Simulation summary

We ran r2SCAN meta-GGA on Mo3Cu (No. 65) and found that its density of states within about 0.2 eV of the Fermi level is 0.575 states/eV per atom, its mean Fermi velocity is 6.226 10⁵ m/s, its shear modulus (Hill average) is 89.83 GPa, its Young's modulus (Hill average) is 238.9 GPa, its Poisson's ratio (Hill average) is 0.330 and its longitudinal speed of sound in a polycrystal is 5.990 km/s.
We ran HISS on Lu2Sc2InN5 (No. 160) and found that its calculated band gap is 1.99 eV.
We ran r2SCAN meta-GGA on ZrZnAg2 (No. 119) and found that its formation energy is -0.09 eV/atom.
When Ba3AlN3 (P63/m) is calculated with DFT (PBEsol), the calculated smallest direct gap is 0.386 eV.
When Pd2AuZn3 (No. 123) (pressurized to 10 GPa) is calculated with DFT-LDA, the density of states within about 0.2 eV of the Fermi level is 0.254 states/eV per atom.
We ran HSE12 on Sc3Co2Pd (No. 123) and found that its net magnetic moment is 0.15 μB/atom.
We ran GLLB-SC on HfTi2SnC4 (No. 156) and found that its calculated smallest direct gap is 1.752 eV.
When InTe (C2/m) is calculated with vdW-DF2, the volume is 41.6 Å³/atom. Experimentally, InTe (Fm-3m) has a volume of 29.22 Å³/atom (diffraction).
When Zr2W2C3 (Imm2) is calculated with DFT-LDA (remark: doubtful: it includes the strain energy of another functional's geometry), the formation energy is -0.39 eV/atom.
When Zr4FeNi (No. 123) is calculated with PET-OMat-S (machine-learned potential), the shear modulus (Hill average) is 34.99 GPa, the Young's modulus (Hill average) is 95.14 GPa, the elastic constant C11 is 191.6 GPa, the elastic constant C12 is 72.94 GPa, the elastic constant C13 is 84.58 GPa and the elastic constant C33 is 152.6 GPa.
We ran PET-MAD-S 1.6 (machine-learned potential) on Cs3RbSe2 (No. 115) and found that its lowest optical phonon at the zone centre (negative if imaginary) is 39.88 cm⁻¹.
When Ge2Sn3S7Se3 (No. 156) is calculated with r2SCAN+D3(BJ), the volume is 22.6 Å³/atom.